Formula  Symmetry  System  experiment  Method  Result
rhombohedral CH$_{6}$F$_{6}$N$_{3}$P  No. 166  -  -  HISS  calculated E$_{g}$^dir 8.160 eV
rhombohedral Pt$_{2}$ZnSn$_{4}$  No. 166  -  -  PET-OMAD-S (machine-learned potential)  cell volume per atom 21.4 Å³ per atom
monoclinic C$_{24}$H$_{14}$N$_{2}$O$_{2}$S$_{2}$  No. 14  -  C24H14N2O2S2 (P21/c): optical gap = 1.8 eV (film, UV-Vis absorption)  revTPSS  calculated VBM–CBM gap 1.02 eV
monoclinic In$_{3}$AlP$_{3}$As  No. 8  -  -  DFT-r2SCAN  shortest Al–neighbor distance in the first coordination shell 2.377 angstrom; longest Al–X distance (X = first-shell neighbor) 2.459 angstrom
tetragonal Ca$_{2}$Ir$_{4}$ZnSi$_{3}$  No. 115  constrained to the Ca$_{2}$Ir$_{4}$ZnGe$_{3}$ lattice  -  PET-OMAD-S (machine-learned potential)  c$_{44}$ 42.60 GPa; Poisson's ratio (Voigt–Reuss–Hill average) 0.330; longitudinal sound speed in the polycrystalline material 4.394 km/s; polycrystalline shear wave velocity 2.213 km/s; Debye temperature from elastic constants 284.1 K
cubic Pt$_{2}$In  No. 225  at 15 gigapascals  -  r2SCAN+SOC  density of states within about 0.2 eV of the Fermi energy 0.266 states/eV per atom; mean magnitude of the group velocity on the Fermi surface 9.922 10⁵ m/s; enthalpy relative to the P63/mmc phase 418.4 meV per atom
orthorhombic Au  No. 63  -  Au (Fm-3m): volume = 16.88 Å³/atom (293 K, diffraction)  DFT-r2SCAN  cell volume per atom 17.6 Å³ per atom
tetragonal MnCo$_{2}$Ga$_{3}$  No. 123  at 4 gigapascals  -  DFT-PBEsol  unit-cell edge length a 2.760 angstrom; unit cell dimension c 9.159 angstrom; crystallographic density D$_{x}$ 9.091 g/cm^3; mean nearest-neighbour (NN) spacing 2.460 angstrom; shortest Ga–neighbor distance in the first coordination shell 2.439 angstrom; longest Ga–X distance (X = first-shell neighbor) 2.939 angstrom